| formula | symmetry | system | theory | remark | result | lab value |
|---|---|---|---|---|---|---|
| AlGaN2 | R-3m, no. 166 | uniaxial [11-20] strain of +0.8% | HSE03 | - | theoretical band gap 3.4 eV | - |
| AlZn | Cm | - | HSE06 | - | theoretical band gap 0.0 eV | - |
| tetragonal yttrium disilicide | - | uniaxial [100] strain of +3% | HISS | - | volume 19 Å³ per atom | unstrained YSi2 (P6/mmm): volume = 17.53 Å³/atom (diffraction) |
| ZrTiFe2 | P4/mmm | - | PBEsol+DMFT | - | largest lasting moment of a d shell in the paramagnet 0.190 μB; largest instantaneous moment of a d shell 1.692 μB; mass enhancement of the quasiparticles 1.385 | - |
| tetragonal barium metatitanate | - | biaxially strained by -2.4% in the (110) plane | r²SCAN | doubtful: two programs disagree under PBEsol | shortest distance from Ti to its first shell of neighbours 1.851 Å; longest distance from Ti to its first shell of neighbours 2.163 Å | - |
| RhAgS2 | R-3m, no. 166 | constrained to the AuRhS2 lattice | HISS | - | theoretical smallest direct gap 3.019 eV | - |
| SrHg2Si2 | I4/mmm | - | r²SCAN | without LO-TO splitting | top optical phonon 214 cm⁻¹ | - |
| AgKRbSb | Ama2, no. 40 | - | MACE-MPA-0 (machine-learned potential) | - | bulk modulus 16 GPa | - |
| WV3Si3Ge | Pm | - | LDA | doubtful: it includes the strain energy of another functional's geometry | energy of formation -0.3 eV per atom | - |
| CaPb2SbBr2Cl | P4/mmm, no. 123 | - | r²SCAN+SOC | - | density of states within about 0.2 eV of the Fermi level 0.131 states/eV per atom | - |
| TiHfSe4 | Pmn21, no. 31 | - | r²SCAN | - | density 5.928 g/cm³; mean distance to the nearest neighbour 2.483 Å; lattice constant a 5.185 Å; lattice constant b 5.276 Å; lattice constant c 11.11 Å | - |
| NbAg2LiSeS3 | Cm, no. 8 | - | PBE0 | - | theoretical band gap 3.1 eV | - |
| Mg10GdY | C2/m | - | PBEsol+U | - | net moment 0.6 μB per atom | - |
| V4NiPd | Cmmm | +3% biaxial strain in the (001) plane | SevenNet-l3i5 (machine-learned potential) | without LO-TO splitting | top optical phonon 259 cm⁻¹ | - |
| Rh3Ta4 | P6/mmm, no. 191 | - | TPSS | - | density of states within about 0.2 eV of the Fermi level 0.767 states/eV per atom | - |
| Ge7S2SeTe4 | R3m, no. 160 | - | HSE06 | - | theoretical band gap 0.4 eV | - |
| Ga3InAsN3 | Pm, no. 6 | - | HSE06 | - | energy of formation -0.2 eV per atom | - |
| In2AgCuSe4 | I-4, no. 82 | - | r²SCAN0 | - | theoretical band gap 1.8 eV | In2AgCuSe4 (alloy, I-42d): band gap = 1.09 eV (film, 300 K, optical transmission) |
| AlPd2Mg | Fm-3m, no. 225 | - | PET-OMAD-S (machine-learned potential) | - | shear modulus (Hill average) 36.70 GPa; Young's modulus (Hill average) 100.4 GPa; elastic constant C11 145.2 GPa; elastic constant C12 118.1 GPa; elastic constant C44 69.61 GPa; Poisson's ratio (Hill average) 0.368 | - |
| Si4Ge3Sn | Cm | -3% biaxial strain in the (001) plane | r²SCAN | - | lowest optical phonon at the zone centre (negative if imaginary) 14.57 cm⁻¹ | - |
| GaIn3P2Sb2 | R3m, no. 160 | (0001) biaxial strain, ε_∥ = +3.6%, ε_⊥ = 0 | HSE06 | - | theoretical band gap 0.0 eV | - |
| Ta2Fe2TeSe5 | Pm, no. 6 | - | r²SCAN+D3(BJ) | not the ground state | volume 23 Å³ per atom | - |
| HfZn | P4/mmm | on the lattice of TiZn | r²SCAN | - | resistivity at 300 K 14 μΩ cm | - |
| InAlPAs | Pmm2 | - | PET-MAD-S 1.6 (machine-learned potential) | - | energy of formation -0.5 eV per atom | - |